When Au (Fm-3m) is measured, the volume is 16.96 Å³/atom (diffraction).
Task: estimate the EAM (force field) result for gold.
Answer: cell volume per atom 18 Å^3/atom

Task: estimate the LDA result for the (100) facet of CoNi2Si6 (space group No. 71) (5.7 Å film).
Answer: DOS within ~0.2 eV of EF 0.575 states/eV per atom

Task: estimate the PBE+D3(BJ) result for the (11-20) facet of In3P2As (space group No. 156) (6.4 Å film) (remark: doubtful: it includes the strain energy of another functional's geometry).
Answer: γ_surf 0.8 J m-2

Q: What does r2SCAN+D3(BJ) give for a substitutional I dopant in t-tellurium (3.7% I)?
A: The a is 4.467 Å, the length of lattice vector c is 6.049 Å, the ⟨d⟩ from the doped site to its 2 NNs is 3.073 Å and the change in average atomic volume is 1.856 %.

Task: estimate the PBEsol result for a Ti dopant on an In site (site 1 of 2) in AgCuIn2Te4 (space group No. 82) (1 in 8).
Answer: total spin moment ms of the cell 0.926 μ_B and highest spin moment of any atom 0.705 μ_B

Task: estimate the PBEsol result for the (11-20) surface of TiMoN2 (space group P-6m2) (4.3 Å film).
Answer: average distance from each atom to its closest neighbor 2.026 Å, z_max − z_min of the slab's atomic positions 2.677 Å and shortest interatomic contact 1.983 Å

Task: estimate the LDA result for Ta2W2GeSi7 (space group No. 44).
Answer: DOS within ~0.4 eV of EF 0.266 states/eV per atom

Q: What does PBEsol give for a neutral vacancy on the Sn sublattice (next to 6 Ca and 3 Cd) in CaCdSn (space group No. 157) (27-atom cell, from the pure elements) (remark: doubtful: it includes the strain energy of another functional's geometry)?
A: The defect formation enthalpy ΔHf is 1.6 eV.

Q: What does PBEsol give for the (001) surface of Pd3B (space group Pnma) (7.2 Å film)?
A: The DOS within ~0.2 eV of EF is 0.353 states/eV per atom.

Q: What does r²SCAN give for V3Si (space group P42/mmc) (under +1.5% of biaxial strain in the (001) plane) (remark: doubtful)?
A: The DOS within ~0.4 eV of EF is 1.074 states/eV per atom.

Measurements on KO3Br (R3m) find a volume of 16.95 Å³/atom (diffraction).
Task: estimate the PET-OMat-S (machine-learned potential) result for KO3Br (space group R3m).
Answer: cell volume per atom 19 Å^3/atom

Q: What does LAK give for lanthanum zirconate pyrochlore (remark: doubtful)?
A: The direction-averaged hole mass mh (harmonic mean) is 0.849 m0.

Task: estimate the LDA result for Ti2CN (space group No. 123).
Answer: DOS within ~0.4 eV of EF 0.309 states/eV per atom

Task: estimate the r2SCAN+D3(BJ) result for a neutral vacancy on the Br sublattice in SiS2-type beryllium bromide (30-atom cell, Be-rich).
Answer: defect formation enthalpy ΔHf 2.0 eV

Task: estimate the PBEsol result for KNaLi6Pb2O8 (space group P1) (remark: doubtful).
Answer: direction-averaged hole mass mh (harmonic mean) 3.975 m0

Q: What does PBEsol give for In2GaAl2As5 (space group No. 8) (remark: without LO-TO splitting)?
A: The top zone-centre optical mode is 350 cm⁻¹.

Task: estimate the PBEsol result for the (110) surface of WP2 (space group C2/m) (5.8 Å film).
Answer: work function Φ 4.9 eV

Q: What does PBEsol give for a 2D sheet of Mo4Se5S3?
A: The E_f is -0.8 eV/atom.

Q: What does PET-MAD-S 1.6 (machine-learned potential) give for the (11-20) facet of SrCaBr4 (space group No. 166) (10.4 Å film)?
A: The γ_surf is 0.2 J m-2.

Q: What does r²SCAN give for a neutral H interstitial defect in lonsdaleite (carbon) (72-atom cell)?
A: The largest host-atom relaxation distance is 0.340 Å.

Task: estimate the r²SCAN result for a Cl dopant on a N site in Zr2CN (space group No. 166) (1 in 7).
Answer: DOS within ~0.4 eV of EF 0.255 states/eV per atom

Task: estimate the PBE+D3(BJ) result for Sn3S2Se4 (space group No. 8).
Answer: me* 0.29 m0

Q: What does r²SCAN give for a neutral vacancy on the N sublattice (next to 3 Ge and 1 Si) in Ge3Si3N8 (space group No. 166) (28-atom cell, from the pure elements) (remark: doubtful: it includes the strain energy of another functional's geometry)?
A: The defect formation enthalpy ΔHf is 4.2 eV.

Q: What does r²SCAN give for a F dopant on an O site (next to 2 Ru) in Ba2HfRuO6 (space group No. 123) (8.33% F) (remark: not the ground state)?
A: The a is 4.123 Å, the length of lattice vector c is 8.187 Å, the ⟨d⟩ from the doped site to its 2 NNs is 2.191 Å and the change in average atomic volume is 1.480 %.

Experiment gives MgAl2C2 (P-3m1) a = 3.377 Å.
Task: estimate the r²SCAN result for T2-MgAl2C2 (space group No. 164).
Answer: a 3.370 Å, length of lattice vector c 5.773 Å, ρ_calc 2.993 g/cm³, average distance from each atom to its closest neighbor 2.099 Å and shortest interatomic contact 2.000 Å

Q: What does PBEsol give for a neutral vacancy on the Cd sublattice (site 3 of 3) in MgCd3Zn2O6 (space group No. 156) (36-atom cell) (remark: doubtful: the moment doesn't fit the electron count, so bands are partly filled on this k-mesh)?
A: The total spin moment ms of the cell is 1.36 μ_B and the highest spin moment of any atom is 0.374 μ_B.

Q: What does WC give for S substituting for Br in rock-salt RbBr (space group Fm-3m) (6.25% S)?
A: The total spin moment ms of the cell is 1 μ_B and the highest spin moment of any atom is 0.847 μ_B.

Task: estimate the PET-MAD-S 1.6+D3(BJ) (machine-learned potential) result for Mg3ZnI8 (space group No. 164).
Answer: bulk modulus B 18 GPa

Task: estimate the r²SCAN result for a neutral vacancy on the Na sublattice in sodium nitrite (space group No. 44) (32-atom cell).
Answer: average outward displacement of the defect's nearest neighbors 0.124 Å and largest host-atom relaxation distance 0.355 Å

Q: What does PBEsol give for potassium bismuthate (space group No. 167)?
A: The ρ_calc is 6.674 g/cm³, the average distance from each atom to its closest neighbor is 2.229 Å, the a is 5.966 Å, the length of lattice vector c is 14.34 Å and the average distance d_avg from K to the 3 nearest atoms is 2.661 Å.

Task: estimate the BLYP result for neutral In on the Mn site in LiMn2InTe4 (space group No. 121) (32-atom cell, from the pure elements) (remark: doubtful: it includes the strain energy of another functional's geometry).
Answer: defect formation enthalpy ΔHf 0.4 eV

Task: estimate the PBE result for the (101) facet of tetrataenite (NiFe) (8.2 Å film).
Answer: DOS within ~0.2 eV of EF 0.924 states/eV per atom, spin polarization near the Fermi level -64.97 % and highest spin moment of any atom 2.834 μ_B